Simulation summary

| Compound | Symmetry | Case | experiment | Method | Volume per atom [Å³/atom] |
|---|---|---|---|---|---|
| HgCu2SiSSe3 | Cm, monoclinic | - | - | PET-OMat-S (machine-learned potential) | 22.3 |
| Al5N2P2Sb | R3m, rhombohedral | +2.25% strain applied along the [11-20] axis | - | DFT (r2SCAN) | 17.5 |
| MgScSe2 | P4/mmm | - | - | DFT (LDA) | 19.5 |
| Ag3Pd | Pm-3m, cubic | - | - | r²SCAN+SOC | 16.6 |
| SO3 (sulfur(VI) oxide) | Pnna, orthorhombic | - | SO3 (Pna21): volume 14.49 Å³/atom (diffraction) | DFT-PBEsol | 8.5 |
| SnSe2 (stannic selenide) | Pa-3, cubic | - | SnSe2 (P-3m1): volume 25.73 Å³/atom (diffraction) | MACE-MPA-0 (machine-learned potential) | 30.3 |
| AlInPAs | R3m, rhombohedral | - | - | r²SCAN+D3(BJ)-ATM | 24.0 |
| La2Si2Te | R-3m, rhombohedral | - | - | DFT (r2SCAN) | 26.6 |
| La2TeH4 | R-3m, rhombohedral | - | - | mBEEF | 16.8 |
| Sn2Ir | P42/mnm, tetragonal | - | Sn2Ir (Fm-3m): volume 21.22 Å³/atom (diffraction) | hybrid DFT (HSE06) | 24.5 |
| Zn2La2Ba | Cmmm, orthorhombic | - | - | HSE12s | 34.7 |
| TiMoP2 | P-3m1 | - | - | MS2 | 14.7 |
| Hg4CdSe2Te3 | Imm2 | - | - | Stillinger-Weber (force field) | 31.4 |
| AlPtMoW | F-43m, cubic | - | - | DFT (LDA) | 14.8 |
| CaSnTe2 | P4/mmm | -4.5% biaxial strain in the (001) plane | - | revTPSS | 29.5 |
| Na2KP | Pmmn, orthorhombic | +0.75% equibiaxial strain in (001) | - | DFT-PBEsol | 27.7 |